Simulation summary

Rh7Pt2 [P-31m] by mBEEF (remark: doubtful: it includes the strain energy of another functional's geometry) -> E_form -0.01 eV per atom
HfTaCN [R-3m], (11-20) surface, 7.9 Å film by HISS -> E_vac − EF 3.39 eV
ordered ZrTaSe3.5S0.5 [P3m1], large pair separation by rVV10 -> electronic DOS in a window of about ±0.4 eV centered on the Fermi energy 0.394 states/eV per atom, pair binding energy (negative = bound) -0.128 eV
Mn2ZrGe2, (100) slab, ~8 Å thick, indexed on the ordered crystal's axes, outermost Mn replaced by Ni by DFT-HSE06 -> electronic DOS in a window of about ±0.2 eV centered on the Fermi energy 0.354 states/eV per atom, spin polarization ratio near the Fermi energy -20.31 %, largest atomic spin magnetic moment 3.668 μ_B
ZnSnSb2 [I-42d] by DFT-HSE06 -> E_form -0.13 eV per atom
Pd5In6 [C2/m] by DFT-HSE06 -> electronic DOS in a window of about ±0.4 eV centered on the Fermi energy 0.278 states/eV per atom
Pt2S2SeTe [P3m1] by vdW-DF3-opt1 -> electronic DOS in a window of about ±0.4 eV centered on the Fermi energy 0.265 states/eV per atom
KS [P-62m] by DFT-r2SCAN -> a 8.508 angstrom, c 5.840 angstrom; vs experiment: a = 8.49, c = 5.84 Å (Na2O2 type, X-ray diffraction)
NiCdF6 [R-3], neutral point defect Cd_{Ni}, 32-atom cell, chemical potentials of the pure elements by DFT (LDA) (remark: doubtful: the cell isn't fully relaxed) -> ΔEf 2.65 eV
RbHgSbSe3 [P21/c] by DFT-HSE06 -> theoretical bandgap energy 1.83 eV; vs experiment: band gap 1.7 eV (powder, diffuse reflectance)
Y5Ge3 [P63/mcm], point defect Li_{Ge}, Li doping level: 16.7% by DFT-HSE06 -> electronic DOS in a window of about ±0.4 eV centered on the Fermi energy 0.575 states/eV per atom
SrTiO3 [R3m] by DFT-HSE06 -> Hill-averaged shear modulus GH 67.47 GPa, polycrystalline Young's modulus (Hill) 175.6 GPa, elastic modulus C11 309.3 GPa, elastic modulus C12 97.35 GPa, elastic modulus C13 61.21 GPa, elastic modulus C33 272.5 GPa; vs experiment: SrTiO3 (Pm-3m): Young's modulus 285 GPa; SrTiO3 (perovskite, Pm-3m): shear modulus 117 GPa (isotropic aggregate value)
Mg3PtPd2(110) surface [P4/mmm], 12.7 Å thin film by r2SCAN+SOC -> E_vac − EF 4.07 eV
PtN2O2 [R-3m], Ni substituting for Pt, 1 in 7 by r2SCAN+rVV10 -> ΔE_sub -0.60 eV
GdNiAl [P-62m] by DFT-PBEsol -> a 6.896 angstrom, c 3.891 angstrom, density 7.552 g/cm3, mean nearest-neighbor separation 2.671 angstrom, mean bond length at the Al site for 12-fold coordination 2.910 angstrom; vs experiment: a = 7.013, c = 3.914 Å (polycrystal, powder X-ray diffraction)
SrPd3CuB [P6/mmm], neutral Cu vacancy, 36-atom cell by DFT-HSE06 -> electronic DOS in a window of about ±0.4 eV centered on the Fermi energy 0.240 states/eV per atom